{"compound": "Be4BP", "space_group": "Pnma", "system": "(100) surface", "method": "r2SCAN", "workfunction [eV]": 6.02}
{"compound": "AlCo6Ge", "space_group": "#123", "method": "r2SCAN", "volume [Å3/atom]": 11.3}
{"compound": "HgK4P2", "space_group": "#166", "method": "r²SCAN+rVV10", "volume [Å3/atom]": 35.0, "measured": "volume = 35.78 Å³/atom (diffraction)"}
{"compound": "KNbO6SrV(101) surface", "space_group": "#70", "method": "r2SCAN", "surface energy per unit area [J/m²]": 1.22}
{"compound": "As2O5PtSr", "space_group": "#15", "method": "r²SCAN+rVV10", "total magnetic moment per atom [μB per atom]": 0.00}
{"compound": "Cu3HfO5", "space_group": "#8", "method": "r2SCAN", "density ρ [g/cm3]": 7.26, "energy relative to the most stable decomposition products [meV/atom]": 194, "cohesive energy Ec [eV/atom]": 5.17}
{"compound": "AlBaInSi", "space_group": "#63", "method": "r2SCAN", "density ρ [g/cm3]": 4.86, "energy relative to the most stable decomposition products [meV/atom]": 71, "cohesive energy Ec [eV/atom]": 3.58, "total DOS at the Fermi energy [per eV per atom]": 0.25}
{"compound": "HgNi4O14Tl3", "space_group": "#166", "method": "r2SCAN", "density ρ [g/cm3]": 9.03, "energy relative to the most stable decomposition products [meV/atom]": 40, "cohesive energy Ec [eV/atom]": 3.72}
{"compound": "HfN4Si2", "space_group": "#64", "method": "r2SCAN", "heat of formation [eV/atom]": -1.26}
{"compound": "Ca3O2", "space_group": "#59", "method": "r2SCAN", "density ρ [g/cm3]": 2.69, "energy relative to the most stable decomposition products [meV/atom]": 44, "cohesive energy Ec [eV/atom]": 4.92, "total DOS at the Fermi energy [per eV per atom]": 0.18}
{"compound": "CoGeRh", "space_group": "#62", "system": "ISPIN = 1", "method": "r2SCAN", "heat of formation [eV/atom]": -0.15}
{"compound": "TaNb4Fe4Si4", "space_group": "I4/m", "system": "(001) surface", "method": "r2SCAN", "workfunction [eV]": 4.18}